NaCd₂InS₄ (I4̄2m, no. 121), on the lattice of AgCd2InS4; revM06; calculated direct gap E_g,dir 4.151 eV
LaYO₃ (R3̄, no. 148), at 9 GPa; AM05; calculated direct gap E_g,dir 4.362 eV
AlBN₂ (C2/m, no. 12); HSE06@PBE; calculated direct gap E_g,dir 4.427 eV
Pb₄CdS₃Se₂ (I4/mmm, no. 139), +2.4% uniaxial strain along [001]; evGW0@r2SCAN; calculated direct gap E_g,dir 1.179 eV
GeI₃ (R3̄, no. 148), at 2 GPa; HSE06+D3; calculated direct gap E_g,dir 2.743 eV
SrGe₂Te₃ (Immm, no. 71); EV93; calculated direct gap E_g,dir 0.902 eV
NaCaLaBr₆ (P3, no. 143); r²SCAN; calculated direct gap E_g,dir 3.737 eV
Ba₃RhC₃N₃ (P6₃/m, no. 176), at 6 GPa; HSE; calculated direct gap E_g,dir 1.778 eV
Rb₂CdGeSe₄ (I4̄, no. 82); HSE; calculated direct gap E_g,dir 2.506 eV; directionally averaged hole effective mass (harmonic mean) 0.867 m_0
KLiMoO4 (I-4); TASK; calculated direct gap E_g,dir 5.697 eV
BeSe₂ (Pnnm, no. 58), at 4 GPa; SCAN; calculated direct gap E_g,dir 0.762 eV
C2H6Hg (P21/c), at 1 GPa; HSE06+D3; calculated direct gap E_g,dir 5.362 eV
BaBi₂Sc₂O₇ (R32, no. 155); optB88-vdW; calculated direct gap E_g,dir 3.766 eV
C9H11NS3 (P1); HSE06+D3; calculated direct gap E_g,dir 3.958 eV; directionally averaged hole effective mass (harmonic mean) 3.382 m_0
B₂PAs (R3m, no. 160); GGA-PBEsol; calculated direct gap E_g,dir 2.810 eV
CaPdO₃ (P6₃/mmc, no. 194), at 12 GPa; DFT-LDA; calculated direct gap E_g,dir 1.581 eV
PbTe (P6₃mc, no. 186); HSE; calculated direct gap E_g,dir 0.242 eV; vs experiment: PbTe (rocksalt, Fm-3m): smallest direct gap 0.32 eV (300 K, direct)
Zn₂MoO₄ (C2/c, no. 15); DD-RSH-CAM (remark: doubtful: the cell may not be fully relaxed); calculated direct gap E_g,dir 1.139 eV
C₁₆H₈N₂ (P1̄, no. 2), at 4 GPa; SCC-DFTB+LJ (tight binding); calculated direct gap E_g,dir 1.908 eV
SnNb₂O₆ (C2/c, no. 15); revTPSS; calculated direct gap E_g,dir 1.827 eV
SrZrO₃ (Cmcm, no. 63), at 2.5 GPa; HSE; calculated direct gap E_g,dir 5.146 eV
YCuSe2 (C2/m); HSE; calculated direct gap E_g,dir 2.131 eV; directionally averaged hole effective mass (harmonic mean) 0.562 m_0; isotropic shear modulus μ (Hill approximation) 26.94 GPa; modulus of elasticity (Hill average) 68.82 GPa; Poisson's ratio (Hill) 0.277; polycrystalline longitudinal sound velocity 3.993 km/s
α-cristobalite GeO₂, +2% uniaxial strain along [100], other dimensions held; DD-RSH-CAM; calculated direct gap E_g,dir 8.289 eV; vs experiment: unstrained GeO2 (rutile, P42/mnm): band gap 4.68 eV (10 K, optical absorption)
C10H6O6 (C2/c), at 1.5 GPa; DD-PBE0; calculated direct gap E_g,dir 4.300 eV